Simulation summary

| formula | space group | case | functional | computed largest gap near EF [eV] | computed ε(lowest unoccupied) − ε(highest occupied) [eV] | observed |
|---|---|---|---|---|---|---|
| barium chloride (BaCl2) | Pnma | - | HSE06@PBE | 6.333 | 6.333 | - |
| lanthanum yttrium scandium oxide (LaYSc2O6) | R3 | neutral native O interstitial, 30-atom cell | DFT-HSE06 | 5.425 | 5.425 | - |
| Ta2O5 | Cm | neutral Ta interstitial, 42-atom cell | rev-vdW-DF2 | 1.847 | 0.000 | undoped Ta2O5 (Amm2): band gap 4.0 eV (powder, diffuse reflectance) |
| lanthanum yttrium oxide (La3YO6) | P3m1 | neutral native O interstitial, 30-atom cell | HSE06@PBE | 5.448 | 5.448 | - |
| Ga2Al3As5 | Cm | In substituting for Ga (site 2 of 2), 1 in 6 | HSE06@PBE | 1.740 | 1.740 | - |
| rutile GeO2 | P4_2/mnm | neutral native O interstitial, under -2% of biaxial strain in the (001) plane, 24-atom cell | DFT-HSE06 | 3.369 | 3.369 | undoped GeO2 (rutile, P42/mnm): band gap 4.68 eV |
| Pd3P2S8 | P-3m1 | neutral S antisite on the Pd site, 26-atom cell | DFT-r2SCAN | 1.577 | 1.577 | undoped Pd3P2S8 (P-3m1): optical gap 2.2 eV (approximate value) |
| In2SeS | P-6m2 | Te-for-Se substitution, 1 in 8 | HSE06@PBE | 1.046 | 1.046 | - |
| indium aluminum arsenide (In2Al3As5) | Cm | - | DFT-r2SCAN | 1.078 | 1.078 | - |
| WMo3S6Se2 | Pmm2 | - | HSE06@PBE | 1.351 | 1.351 | - |
| Si2GeSn | P-4m2 | Al substituting for Si, 1 in 16 | mBJ | 0.663 | 0.000 | - |
| sodium aluminum oxide (Na7Al3O8) | P-1 | neutral vacancy on the Al sublattice (site 3 of 3), 36-atom cell | DFT-r2SCAN | 2.027 | 0.216 | - |
| Sr2NCl | R-3m | - | HSE06@PBE | 2.948 | 2.948 | - |
| YScGaN3 | P3m1 | Cd substituting for Sc, 1 in 4 | DFT-PBEsol | 1.051 | 0.000 | - |
| magnesium zinc oxide (MgZnO2) | R-3m | Ga-for-Zn substitution, 1 in 8 | PBEsol+D3(BJ) | 1.951 | 0.000 | MgZnO2 (alloy, P63mc): band gap 4.5 eV (film) |
| gallium aluminum nitride (GaAl2N3) | Cm | Sc-for-Al substitution (site 2 of 4), 1 in 12 | DFT (LDA) | 3.253 | 3.253 | GaAl2N3 (alloy, P63mc): band gap 4.87 eV (film, optical transmittance and reflectance) |